Crystal, Symmetry, System, Method, V/N [Å³ per atom], lab value
Ba2MnZnO2SeS, P3m1, magnetic moments reversed on every other (0001) plane, r²SCAN, 22.7, -
Pb2AlNbO6, Fm-3m, -, SevenNet-0+D3(BJ) (machine-learned potential), 12.3, -
Ba2TiSnO6, Fm-3m, -2.25% (001) biaxial strain, PBEsol, 12.9, -
NbCrB2, Amm2, -, PBEsol, 9.7, -
AgGaSe2, Pmn21, -, r²SCAN, 25.2, AgGaSe2 (I-42d): volume 24.26 Å³/atom (diffraction)
Y2CoNi3Si4, P-4m2, +0.5% biaxial strain in the (100) plane, PET-OMat-S (machine-learned potential), 14.8, -
C10H14O4Pt, P-1, +0.5% (001) biaxial strain, r2SCAN+rVV10, 9.1, "unstrained C10H14O4Pt (P-1): volume 9.54 Å³/atom (200 K, diffraction)"
NiAs-type VS, P63/mmc, -, vdW-DF3-opt1, 13.0, volume 14.21 Å³/atom (diffraction)
TiTe, P-6m2, -, LDA, 19.8, TiTe (P63/mmc): volume 20.34 Å³/atom (diffraction)
LiCo2SbSe4, I-42m, -0.5% (001) biaxial strain, PBEsol, 21.7, -
PtAlIn, P4/nmm, +0.75% uniaxial strain along [100], SevenNet-0 (machine-learned potential), 20.0, -
Fe5Pt3, I4/mmm, -, PBEsol, 13.0, -